Computed values

We ran r2SCAN on Cr<sub>2</sub>Ir (No. 227) and found that its volume is 12.2 Å³/atom.
We ran r2SCAN+rVV10 on KAmBr<sub>3</sub> (No. 63) and found that its volume is 33.6 Å³/atom.
We ran r2SCAN+rVV10 on PbAcInCl6 (P42nm) and found that its volume is 35.7 Å³/atom.
When Cu<sub>2</sub>(NO<sub>3</sub>)<sub>4</sub>·5H<sub>2</sub>O (No. 15) is calculated with r2SCAN+U+rVV10, the volume is 9.1 Å³/atom.
We ran r2SCAN on Hf2Mn3Si4 (P21/c) and found that its volume is 14.4 Å³/atom.
When KLi(NH<sub>2</sub>)<sub>2</sub> (No. 62) is calculated with r2SCAN+rVV10, the volume is 9.4 Å³/atom.
We ran r2SCAN on LaNi<sub>4</sub>B<sub>4</sub> (No. 86) and found that its volume is 10.9 Å³/atom.
We ran r2SCAN+rVV10 on La<sub>3</sub>GeBi (No. 63) and found that its volume is 33.0 Å³/atom.
When ScHfRh2 (P4/mmm) is calculated with r2SCAN, the volume is 17.0 Å³/atom.
When Fe<sub>2</sub>CoPdPt<sub>4</sub> (No. 99) is calculated with r2SCAN, the volume is 14.1 Å³/atom.
When BaSrGe (No. 62) is calculated with r2SCAN, the volume is 36.5 Å³/atom.
When Cs<sub>2</sub>Pa<sub>3</sub>UO<sub>12</sub> (No. 166) is calculated with r2SCAN, the volume is 20.3 Å³/atom.
We ran r2SCAN on ScTi<sub>2</sub>Mn<sub>9</sub> (No. 166) and found that its volume is 15.0 Å³/atom.
We ran r2SCAN on Sr<sub>4</sub>AgAu<sub>3</sub> (No. 25) and found that its volume is 29.9 Å³/atom.
When La<sub>5</sub>Cu<sub>2</sub>Ag<sub>5</sub> (No. 12) is calculated with r2SCAN, the volume is 25.8 Å³/atom.
We ran r2SCAN on Co<sub>3</sub>Si (No. 62) and found that its volume is 10.6 Å³/atom.
When CaPdAuSn (No. 216) is calculated with r2SCAN, the volume is 20.2 Å³/atom.
We ran r2SCAN on Pd<sub>15</sub>Cu<sub>4</sub>In (No. 123) and found that its volume is 14.5 Å³/atom.
When NiRh<sub>2</sub>B (No. 62) is calculated with r2SCAN, the volume is 11.4 Å³/atom.
We ran r2SCAN+U on CuHgCoF6 (C2/c) and found that its volume is 13.4 Å³/atom.
We ran r2SCAN on SrSc<sub>4</sub>Si<sub>5</sub>O<sub>17</sub> (No. 11) and found that its volume is 11.8 Å³/atom.
When Pu<sub>2</sub>TcN<sub>3</sub> (No. 71) is calculated with r2SCAN, the volume is 13.6 Å³/atom.
When Ba<sub>2</sub>AcPuO<sub>6</sub> (No. 14) is calculated with r2SCAN, the volume is 18.0 Å³/atom.
We ran r2SCAN+U on Cs<sub>2</sub>UIBr<sub>5</sub> (No. 107) and found that its volume is 41.2 Å³/atom.
We ran r2SCAN+rVV10 on C<sub>2</sub>H<sub>5</sub>O<sub>3</sub>Re (No. 14) and found that its volume is 10.4 Å³/atom. In the lab, C2H5O3Re (P21/c) shows a volume of 11.16 Å³/atom (150 K, diffraction).
We ran r2SCAN on Au2InAl2 (P63/mmc) and found that its volume is 19.8 Å³/atom.
We ran r2SCAN on TaW<sub>2</sub> (No. 12) and found that its volume is 16.5 Å³/atom.
We ran r2SCAN+rVV10 on Tl<sub>3</sub>Bi<sub>3</sub>TiSe<sub>8</sub> (No. 166) and found that its volume is 29.8 Å³/atom.
When LaYPt<sub>2</sub>Ge<sub>4</sub> (No. 71) is calculated with r2SCAN, the volume is 20.0 Å³/atom.
When CsOsO3N (Pnma) is calculated with r2SCAN, the volume is 20.6 Å³/atom. As measured, it has a volume of 20.53 Å³/atom (diffraction).
We ran r2SCAN+rVV10 on Ba3LaLuS6 (R-3c) and found that its volume is 27.9 Å³/atom.
When Ca3Zn4Ge2 (C2/m) is calculated with r2SCAN, the volume is 21.3 Å³/atom.